| Compound | Symmetry | Case | Functional | Remark | Result | expt. |
|---|---|---|---|---|---|---|
| Sc2Sb2Se3Te3 | No. 160 | - | LDA | doubtful: the gap is so narrow that the bands may be crossed or inverted | calculated band gap 0.06 eV | - |
| VNbCN | P4/mmm | +2.4% biaxial strain in the (001) plane, other dimensions held | GGA-PBEsol | - | density of states within about 0.2 eV of the Fermi level 0.622 states/eV per atom; mean Fermi velocity 4.952 10⁵ m/s; energy relative to the unstrained cell 27.68 meV/atom; mean in-plane stress, positive in tension 17.88 GPa | - |
| CSiO4 | No. 164 | - | PBE0 | - | calculated smallest direct gap 4.145 eV | - |
| MnCdSe2 | No. 8 | +1.5% uniaxial strain along [001] | GGA-PBEsol | - | net moment 0.00 μB/atom | - |
| ZnHgOsTa | No. 99 | at 8 GPa | revTPSS | - | density of states within about 0.2 eV of the Fermi level 0.484 states/eV per atom; mean Fermi velocity 4.582 10⁵ m/s | - |
| AlAu3 | No. 221 | on the lattice of Au3Mg | GGA-PBEsol | - | mean distance to the nearest neighbour 2.881 Å; mean distance from the Al site to its 12 nearest neighbours 2.881 Å | - |
| BaAg2GeS4 | I-42m | +2% biaxial strain in the (001) plane | LAK | - | hole mass (harmonic mean over directions) 0.592 m_e; energy relative to the unstrained cell 4.802 meV/atom; mean in-plane stress, positive in tension 1.540 GPa | - |
| PbSrTi2O6 | P4/mmm | - | GGA-PBEsol | - | lowest optical phonon at the zone centre (negative if imaginary) -122.5 cm⁻¹ | - |
| Sn4GeSe10 | P-3m1 | - | optB88-vdW | - | energy of formation -0.26 eV/atom | - |
| Zn2Mg2SSe3 | No. 156 | -1% biaxial strain in the (0001) plane | PET-MAD-S 1.6 (machine-learned potential) | - | energy relative to the unstrained cell 1.607 meV/atom; mean in-plane stress, positive in tension -1.103 GPa | - |
| yttrium tantalate | No. 65 | - | GGA-PBE | - | elastic Debye temperature 473.4 K | - |
| SrTaSbO6 | F-43m | on the lattice of CaTaSbO6 | LDA+U | doubtful | hole mass (harmonic mean over directions) 1.361 m_e | - |
| WAlN | P4/nmm | - | PET-OMAD-S (machine-learned potential) | without LO-TO splitting | top optical phonon 694 cm-1 | - |
| Co3ZnC | No. 221 | - | MACE-MPA-0 (machine-learned potential) | - | bulk modulus 202 GPa | - |
| Al2Sc4InN7 | No. 107 | - | PET-MAD-S 1.6 (machine-learned potential) | - | energy of formation -1.57 eV/atom | - |
| NaCl-type yttrium monoselenide | - | -2% biaxial strain in the (001) plane | MACE-MPA-0 (machine-learned potential) | - | volume 23.3 Å³/atom | unstrained YSe (Fm-3m): volume 23.76 Å³/atom (diffraction) |